DFT results

Zn3CdC4N8 (space group R-3m, No. 166) by PET-OMAD-S (machine-learned potential) => mean atomic volume 11.1 A^3/atom
GaAlAsBi (space group R3m, No. 160) by PET-OMat-S (machine-learned potential) => mean atomic volume 28.4 A^3/atom
Nb2V3Al (space group R-3m, No. 166) by r2SCAN meta-GGA => mean atomic volume 15.2 A^3/atom
magnesium boron nitride (Mg3BN3) (space group P4/mmm, No. 123), (001) plane strained biaxially by +1.5% by PET-OMat-S (machine-learned potential) => mean atomic volume 11.2 A^3/atom [experiment: unstrained Mg3BN3 (P63/mmc): volume = 12.46 Å³/atom (diffraction)]